Computed values

BeZn3STe3 in R3m by r2SCAN meta-GGA => E_f -0.60 eV/atom
CdI2-type Se2Sn, under 4 GPa by r2SCAN+rVV10+SOC => calculated band gap E_g 0.50 eV; vs observed: Se2Sn (CdI2 type, P-3m1) at ambient pressure: band gap 1.03 eV (single crystal, 77 K, indirect, forbidden transitions, phonon energy ignored, optical absorption edge)
RbVBr3 (rubidium vanadium bromide) in P63/mmc by r2SCAN meta-GGA (remark: not the ground state) => average volume per atom 31.0 Å³/atom; vs observed: volume 29.85 Å³/atom (diffraction)
Mg4Se2Te3Zn in I-4m2 by r2SCAN meta-GGA => average volume per atom 29.6 Å³/atom
Al2SSe2 in Cc, (010) biaxial strain, ε = -2% by DFT (PBEsol) => total (electronic + ionic) dielectric constant 9.9
MgPtPd2 in P4/mmm by vdW-DF-cx (remark: without LO-TO splitting) => top zone-centre optical mode 288 cm⁻¹
CaCu2Ag2 in I4/mmm by MS-B86bl => average volume per atom 18.9 Å³/atom
Ta3C2 in P-3m1 by HSE06 hybrid DFT => density of states within about 0.2 eV of the Fermi energy 0.399 states/eV per atom
Cu2InAlS4 (copper indium aluminum sulfide) in I-42m by r2SCAN meta-GGA => effective mass of electrons 0.20 m_e
Ba2Au3Ge (barium gold germanide) in Pmm2 by BLYP => E_f -0.80 eV/atom
intermetallic CaScCu2Sn2 in P-3m1 by MACE-MPA-0 (machine-learned potential) => average volume per atom 21.7 Å³/atom
Ga3InP3Sb in Amm2 by HSE06 hybrid DFT => calculated min. direct gap 1.022 eV, directionally averaged hole effective mass (harmonic mean) 0.170 m_e
NaInH4 in Cmcm by PBEsol+SOC => calculated band gap E_g 3.94 eV
intermetallic MgYIr4 in F-43m by r2SCAN meta-GGA => average volume per atom 17.1 Å³/atom
ScInSnAl in Pmmm by DFT (PBEsol) => bulk elastic modulus 72 GPa
MgNi3S4 (magnesium nickel sulfide) in P-43m by optB88-vdW => average volume per atom 17.3 Å³/atom